First-principles data

NiO, sheet
functional: PBE
workfunction: 4.93 eV

Bi1 Ge1 Sb1 Te4, nanosheet, in-plane ε_xx = ε_yy = +2%
functional: PBE
average nearest-neighbor distance: 3.031 Å
vertical distance between the top and bottom atoms: 11.05 Å
minimum first-shell coordination distance d_min of Sb: 3.044 Å
longest Sb–X distance (X = first-shell neighbor): 3.214 Å

hexagonal Al1 As1 B1 N1 (space group P-6m2, no. 187), lattice fixed to that of AlBNP
functional: PBE+D3(BJ)
G_VRH: 40.23 GPa
polycrystalline Young's modulus (Hill): 107.9 GPa
elastic constant C11: 499.6 GPa
elastic constant C12: 239.6 GPa
elastic constant C13: 14.84 GPa

K2AuSbCl6 (space group Fm-3m)
functional: PBEsol
formation energy: -1.13 eV atom⁻¹

cubic C5 Sn3 (space group P-43m, no. 215)
functional: PBEsol
remark: doubtful
N(E) within ~0.2 eV of E_F: 0.161 states/eV per atom

monoclinic Cd1 Cl4 Ni1 (space group C2/m, no. 12), ε_[010] = +1.2%, uniaxial
functional: rVV10
remark: without LO-TO splitting
ω_max(Γ): 241 cm⁻¹

rhombohedral C1 O1 Sc2 (space group R-3m, no. 166), -0.8% isotropic strain within the (0001) plane
functional: MACE-MPA-0 (machine-learned potential)
strain-induced change in total energy: 2.171 meV per atom
mean in-plane stress (negative in compression): -3.600 GPa

PtNiGeSi (space group P21), -0.75% uniaxial strain along [100]
functional: PBE
longest Ni–X distance (X = first-shell neighbor): 3.038 Å
average strain perpendicular to the loading direction: 0.375 %

w-BN (space group P63mc)
functional: LDA
average electronic part of the relative permittivity: 4.593
polarization-averaged long-wavelength refractive index: 2.143
birefringence n_∥ − n_⊥ relative to the optic axis: 0.037
expt.: BN (cubic, F-43m): electronic permittivity 4.5 (300 K); BN (hexagonal layered (hBN), P63/mmc): size of the birefringence 0.9 (single crystal, at 250 nm, optically negative, imaging spectroscopic ellipsometry); BN (zincblende, F-43m): refractive index 2.117 (nominally at 540-590 nm)

PbSiCSn (space group Pmm2), on the lattice of GeSiCSn
functional: r2SCAN
N(E) within ~0.2 eV of E_F: 0.231 states/eV per atom

orthorhombic ordered Si0.5Ge0.25Sn0.25 (space group Pmma, no. 51), +1.6% strain along [100], no Poisson relaxation
functional: GFN1-xTB (tight binding)
strain-induced change in total energy: 2.076 meV per atom
tension-positive uniaxial stress: 1.772 GPa

cubic Al1 Cu1 (space group Pm-3m, no. 221)
functional: PBE+SOC
remark: without LO-TO splitting
ω_max(Γ): 239 cm⁻¹

La2RuAlO6 (space group P4/mmm), at 3 GPa
functional: PET-OMAD-S (machine-learned potential)
volume: 11.4 Å3/atom

orthorhombic Cl4 Li2 Mn1 (space group Fmmm, no. 69), -1.5% isotropic strain within the (001) plane
functional: PBEsol
remark: doubtful
directionally averaged hole effective mass (harmonic mean): 3.545 m_e

MnCoOS (space group Cm)
functional: MACE-MPA-0 (machine-learned potential)
remark: doubtful: it relaxed to a cell whose proportions differ from the given one's by over 8%
volume: 15.3 Å3/atom

tetragonal N2 Sr2 Zn1 (space group I4/mmm, no. 139), +1% isotropic strain within the (100) plane
functional: PBEsol
calculated VBM–CBM gap: 0.69 eV